When C₁₄H₂₄FeKN₈ (I4/m, #87) is calculated with r2SCAN+rVV10 (remark: without LO-TO splitting), the ω_max(Γ) is 3198 cm⁻¹.
When SrCa₃(CO₃)₄ (R32, #155) is calculated with r2SCAN (remark: has imaginary modes; without LO-TO splitting), the ω_max(Γ) is 1472 cm⁻¹.
We ran r2SCAN on Ba₂Mg₇F₁₈ (P-1, #2) (remark: without LO-TO splitting) and found that its ω_max(Γ) is 558 cm⁻¹.
We ran r2SCAN+U on GaVF₃ (Pm-3m, #221) (remark: has imaginary modes; without LO-TO splitting) and found that its ω_max(Γ) is 482 cm⁻¹.
We ran r2SCAN+rVV10 on CdZnTeSe (R3m, #160) (remark: without LO-TO splitting) and found that its ω_max(Γ) is 186 cm⁻¹.
When CaMg₂CrN₄ (Pmn2₁, #31) is calculated with r2SCAN (remark: without LO-TO splitting), the ω_max(Γ) is 891 cm⁻¹.
We ran r2SCAN on Ba₅In₂Al₂IrO₁₃Cl (P6₃/mmc, #194) (remark: has imaginary modes; without LO-TO splitting) and found that its ω_max(Γ) is 1003 cm⁻¹.
We ran r2SCAN on BaMg₄Si₃ (P4/mmm, #123) (remark: without LO-TO splitting) and found that its ω_max(Γ) is 390 cm⁻¹.
We ran r2SCAN+U on K₂VF₅·H₂O (C2/c, #15) (remark: has imaginary modes; without LO-TO splitting) and found that its ω_max(Γ) is 3354 cm⁻¹.
When dimer-phase Cs₃Sb₂I₉ is calculated with r2SCAN+rVV10 (remark: without LO-TO splitting), the ω_max(Γ) is 173 cm⁻¹. Experiment gives Cs3Sb2I9 (layered polymorph, P-3m1) a highest zone-centre phonon of 166.3 cm⁻¹ (powder, 300 K, Raman spectroscopy).
We ran r2SCAN on ordered Zr₀.₁₂₅Ti₀.₈₇₅N (Fm-3m, #225) (remark: without LO-TO splitting) and found that its ω_max(Γ) is 662 cm⁻¹.
We ran r2SCAN+U on brownmillerite-type Ca₂Cr₂O₅ (remark: without LO-TO splitting) and found that its ω_max(Γ) is 799 cm⁻¹.
We ran r2SCAN on Rh₂S₃ (R-3c, #167) (remark: without LO-TO splitting) and found that its ω_max(Γ) is 425 cm⁻¹.
When SbSBr (Pnma, #62) is calculated with r2SCAN+rVV10 (remark: without LO-TO splitting), the ω_max(Γ) is 326 cm⁻¹.
When BaSbF₆ (C2/m, #12) is calculated with r2SCAN (remark: without LO-TO splitting), the ω_max(Γ) is 535 cm⁻¹.
When PtSnO4 (P2/m) is calculated with r2SCAN (remark: without LO-TO splitting), the ω_max(Γ) is 786 cm⁻¹.
We ran r2SCAN on BiGaHfO5 (C2/c) (remark: has imaginary modes; without LO-TO splitting) and found that its ω_max(Γ) is 801 cm⁻¹.
We ran r2SCAN on Dy₃ReO₇ (C222₁, #20) (remark: without LO-TO splitting) and found that its ω_max(Γ) is 810 cm⁻¹.
We ran r2SCAN+rVV10 on Ba6Hf5S16 (I4/mmm) (remark: without LO-TO splitting) and found that its ω_max(Γ) is 428 cm⁻¹.
When Hg (P6/mmm, #191) is calculated with r2SCAN (remark: has imaginary modes; without LO-TO splitting), the ω_max(Γ) is 60 cm⁻¹.
We ran r2SCAN+U on Na₂FeF₅ (C2/c, #15) (remark: without LO-TO splitting) and found that its ω_max(Γ) is 539 cm⁻¹.
When AcOCl (P4/nmm, #129) is calculated with r2SCAN (remark: without LO-TO splitting), the ω_max(Γ) is 446 cm⁻¹.
When Sr2FeTaO6 (P21/c) is calculated with r2SCAN+U (remark: without LO-TO splitting), the ω_max(Γ) is 838 cm⁻¹.
When K₂PbO₃ (P6₃/mcm, #193) is calculated with r2SCAN (remark: without LO-TO splitting), the ω_max(Γ) is 482 cm⁻¹.
We ran r2SCAN on BaTeS₂O₈ (C2/m, #12) (remark: has imaginary modes; without LO-TO splitting) and found that its ω_max(Γ) is 1233 cm⁻¹.
When CaMg₂AsP (P3m1, #156) is calculated with r2SCAN (remark: without LO-TO splitting), the ω_max(Γ) is 312 cm⁻¹.
We ran r2SCAN on KMgCl₃ (P4/mbm, #127) (remark: without LO-TO splitting) and found that its ω_max(Γ) is 285 cm⁻¹.
We ran r2SCAN on high-temperature cubic KClO₄ (remark: has imaginary modes; without LO-TO splitting) and found that its ω_max(Γ) is 1105 cm⁻¹.
When Ba₃Nb₆Si₄O₂₆ (P-62m, #189) is calculated with r2SCAN (remark: has imaginary modes; without LO-TO splitting), the ω_max(Γ) is 1188 cm⁻¹.
When hexagonal Li₃Sb is calculated with r2SCAN (remark: without LO-TO splitting), the ω_max(Γ) is 427 cm⁻¹.
When As₂O₃ (P2₁, #4) is calculated with r2SCAN+rVV10 (remark: without LO-TO splitting), the ω_max(Γ) is 836 cm⁻¹. Experimentally, As2O3 (P21/c) has a highest zone-centre phonon of 814 cm⁻¹ (Raman).
When SrSnV₂O₈ (C2/c, #15) is calculated with r2SCAN (remark: without LO-TO splitting), the ω_max(Γ) is 981 cm⁻¹.